Computed values

crystal & symmetry & case & method & remark & result & experiment \\
\hline
SiC$_2$N$_4$ & Pn$\bar{3}$m, cubic & - & MACE-MPA-0 (machine-learned potential) & - & V/N 21.2 Å³/atom & - \\
Ta2MnPt9 & P4/mmm & - & BEEF-vdW & - & V/N 16.0 Å³/atom & - \\
Al$_3$S$_4$ & Fd$\bar{3}$m, cubic & - & HSE & doubtful: it includes the strain energy of another functional's geometry & ΔE$_f$ -1.01 eV per atom & - \\
rock-salt TlCl & Fm$\bar{3}$m, cubic & biaxially strained by -2% in the (110) plane & PET-OMat-S (machine-learned potential) & - & V/N 34.1 Å³/atom & unstrained TlCl (Pm-3m): volume 29.68 Å³/atom (diffraction) \\
MgTi$_3$Ru$_4$ & R$\bar{3}$m, rhombohedral & - & r²SCAN & - & elastic tensor component C$_{33}$ 297.4 GPa; elastic tensor component C$_{44}$ 101.4 GPa; polycrystalline Poisson's ratio ν (Hill average) 0.308; speed of sound (longitudinal, polycrystalline) 6.256 km s⁻¹; transverse acoustic velocity v$_T$ in polycrystalline form 3.294 km s⁻¹; Θ$_D$ (elastic) 450.6 K & - \\
TiNi$_7$ & P$\bar{6}$m2, hexagonal & same cell size and shape as VNi$_7$ & AM05 & - & largest local magnetic moment (spin contribution) 0.220 Bohr magnetons & - \\
NbMoRuNi & F$\bar{4}$3m, cubic & - & HSE & doubtful: it includes the strain energy of another functional's geometry & ΔE$_f$ 0.15 eV per atom & - \\
CdZn$_4$Se$_3$Te$_2$ & Cm, monoclinic & under biaxial strain of +1.6% in the (001) plane, other dimensions fixed & HSE & - & conduction-band effective mass 0.11 m0 & - \\
C$_7$H$_3$ClN$_2$O$_2$ & P$\bar{1}$, triclinic & biaxially strained by +1.5% in the (001) plane & rVV10 & doubtful & conduction-band effective mass 7.01 m0 & - \\
W$_2$S$_2$SeTe & - & atomically thin sheet & WC+SOC & doubtful & ionization potential 5.26 eV & - \\
MnBi2O6 & P-31m & on the lattice of MgBi2O6 & WC & - & total magnetic moment per atom 0.31 μ_B/atom & - \\
SrPb$_3$Po$_4$ & Pm$\bar{3}$m, cubic & - & LAK & - & computed E$_g$ 0.72 eV & - \\
Fe$_5$Si & C2/m, monoclinic & ferromagnetic order & r2SCAN+rVV10 & - & density of electronic states g(E) within roughly 0.2 eV on either side of the Fermi level 0.530 states/eV per atom; spin polarization near E$_F$ -30.76 %; largest local magnetic moment (spin contribution) 2.699 Bohr magnetons & - \\
TiCuGa$_2$ & Cmcm, orthorhombic & same cell size and shape as ScCuGa$_2$ & GGA-PBEsol & - & bulk modulus B 88 GPa & - \\
Tl2SeCl4Br2 & I4/mmm & +3% biaxial strain in the (001) plane, other dimensions held & r²SCAN & - & hole eff. mass (directional harmonic avg.) 2.115 m0; strain energy 5.158 meV/atom; mean in-plane stress σ$_∥$ (positive = tensile) 1.022 GPa & - \\
BaClI & C2/m, monoclinic & - & vdW-DF2 & - & conduction-band effective mass 0.35 m0 & - \\
Ca2Ni6Cu3Ag & Imm2 & - & MACE-MPA-0 (machine-learned potential) & - & V/N 14.9 Å³/atom & - \\
Os$_2$Fe$_4$GaSn & Amm2, orthorhombic & - & rVV10 & - & density of electronic states g(E) within roughly 0.2 eV on either side of the Fermi level 0.997 states/eV per atom; spin polarization near E$_F$ -15.00 %; largest local magnetic moment (spin contribution) 2.138 Bohr magnetons & - \\
Au3Ag4 & I4/mmm & - & PET-OMat-S (machine-learned potential) & - & ΔE$_f$ -0.03 eV per atom & - \\
SrPd$_2$GeP & I4mm, tetragonal & - & RPA@r2SCAN & - & ΔE$_f$ -0.78 eV per atom & - \\
In$_2$Pb & Fm$\bar{3}$m, cubic & - & PET-OMat-S (machine-learned potential) & - & V/N 34.2 Å³/atom & - \\
Al5B2P2As5 & R3m & +3% biaxial strain in the (0001) plane, other dimensions held & GGA-PBEsol & doubtful: the gap is so narrow that the bands may be inverted & conduction-band effective mass 0.25 m0 & - \\
Hg$_4$SSe$_2$Te & R3m, rhombohedral & under biaxial strain of +1.5% in the (10$\bar{1}$0) plane, other dimensions fixed & N12 & - & strain energy 3.730 meV/atom; mean in-plane stress σ$_∥$ (positive = tensile) 1.407 GPa & - \\
Au$_3$NbTe$_4$ & Ima2, orthorhombic & - & r²SCAN & - & density of electronic states g(E) within roughly 0.4 eV on either side of the Fermi level 0.451 states/eV per atom; energy relative to the P$\bar{4}$3m ordering 195.4 meV/atom & - \\